DFT results

[HSE06] ZnCdS2 [Pmn2_1, #31]: calculated energy gap = 2.54 eV
[r²SCAN] SrBa4O5 [I4/m, #87]: calculated direct gap E_g,dir = 2.531 eV
[MACE-MPA-0 (machine-learned potential)] Zn5S2Se2Te [R3m, #160]: compression modulus = 55 GPa
[LDA] GaInBP3 [P3m1, #156] (remark: doubtful: the gap is so narrow that the bands may be inverted): electron band mass = 0.14 m_e
[HSEsol] Bi2CaBaO4I2 [Amm2, #38], +3% (001) biaxial strain, out-of-plane dimension fixed: calculated direct gap E_g,dir = 3.864 eV
[r²SCAN] V4CoTiHf2Ge4 [Amm2, #38]: electronic density of states near the Fermi level (within about 0.4 eV) = 0.678 states/eV per atom, maximum zone-centre vibrational frequency of the computational cell = 328.9 cm⁻¹
[r2SCAN+rVV10] Pt2PdTe3Se3 [R3, #146]: calculated energy gap = 0.00 eV
[PBEsol] Ce2O2Se [P-3m1] (remark: without LO-TO splitting): ω_max(Γ) = 360 cm⁻¹
[PET-OMAD-S (machine-learned potential)] ZrTi4HfN6 [P4/mmm, #123]: frequency of the lowest Γ-point optical mode (negative values denote imaginary frequencies) = 84.47 cm⁻¹
[SOGGA] TiZrCl5F [I4mm, #107] (remark: not the ground state): magnetic moment = 0.25 μB/atom
[PET-OMAD-S (machine-learned potential)] ZrY2N3 [I4/mmm, #139]: compression modulus = 199 GPa
[HSE06] Al2Cu2MgBa [P-3m1, #164]: frequency of the lowest Γ-point optical mode (negative values denote imaginary frequencies) = 73.37 cm⁻¹
[DD-RSH-CAM] Ag2ScNaCl6 [R3, #146], +1.5% (0001) biaxial strain, out-of-plane dimension fixed: calculated energy gap = 6.31 eV
[HISS] Ru4VZr3 [Im-3m, #229]: electronic density of states near the Fermi level (within about 0.4 eV) = 0.209 states/eV per atom, spin polarization around the Fermi energy = 2.75 %, maximum zone-centre vibrational frequency of the computational cell = 262.0 cm⁻¹, largest single-site spin moment (m_max) = 1.978 Bohr magnetons, excess enthalpy over a mechanical mixture of Pm-3m VRu and Pm-3m ZrRu = -81.13 meV atom⁻¹
[rev-vdW-DF2] SnPt2Sc [I4/mmm, #139]: electronic density of states near the Fermi level (within about 0.2 eV) = 0.526 states/eV per atom, avg. Fermi velocity v_F = 6.046 10⁵ m/s
[MACE-MPA-0+D3(BJ) (machine-learned potential)] GaInSc2N4 [P3m1, #156], -0.8% strain applied along the [0001] axis: ΔE vs. the undeformed cell = 0.270 meV atom⁻¹, axial stress under uniaxial loading (tensile positive) = -0.770 GPa
[GAM] IrNbZr2 [Ama2, #40]: mean atomic volume = 19.1 A^3/atom
[LDA] CoGeSi [F-43m, #216]: elastic constant C44 = 63.32 GPa, ν_VRH = 0.347, polycrystalline longitudinal elastic wave velocity v_l = 5.886 km s⁻¹, polycrystalline transverse sound velocity = 2.848 km s⁻¹, elastic Debye temperature θ_D = 404.0 K
[optB88-vdW] Ag2NiAl3 [P4/mmm]: electronic density of states near the Fermi level (within about 0.2 eV) = 0.289 states/eV per atom
[HSE03] AlVTa2N2 [P4/nmm, #129]: calculated energy gap = 0.00 eV
[PBEsol] SnK2Cl6 [P-3m1, #164]: total (electronic + ionic) dielectric constant = 10.3
[WC] AlCoIrTi [F-43m, #216], pressurized to 8 GPa: mean atomic volume = 12.8 A^3/atom
[r²SCAN] TiCuZn [P63/mmc]: E_f = -0.17 eV per atom
[r²SCAN] AlInHg2I4 [P1, #1]: mean atomic volume = 40.5 A^3/atom
[vdW-DF2] ZnO [I4/m, #87]: mean atomic volume = 15.0 A^3/atom; vs observed: ZnO (P63mc): volume 11.90 Å³/atom (293 K, diffraction)
[r2SCAN+SOC] La3Na3S3Te2Se [Cm, #8]: hole effective mass (harmonic mean over directions) = 0.837 m_e
[LDA] Nb2TiSi2C5 [P3m1, #156] (remark: doubtful: it includes the strain energy of another functional's geometry): E_f = 0.00 eV per atom
[HSEsol] Cu2LaMgP2 [P-3m1, #164]: elastic constant C33 = 104.4 GPa, elastic constant C44 = 33.11 GPa, ν_VRH = 0.298, polycrystalline longitudinal elastic wave velocity v_l = 5.195 km s⁻¹, polycrystalline transverse sound velocity = 2.787 km s⁻¹, elastic Debye temperature θ_D = 359.9 K
[HSE06] LaZn5P [P4/mmm]: mean atomic volume = 20.7 A^3/atom
[r²SCAN] B6Ge [R-3m, #166]: mean atomic volume = 9.5 A^3/atom
[PBEsol] GaNaFr2Cl6 [Fm-3m, #225]: compression modulus = 22 GPa
[PET-OMat-S (machine-learned potential)] NaLiCa2AsP [Pm], 2 + 2 superlattice: compression modulus = 36 GPa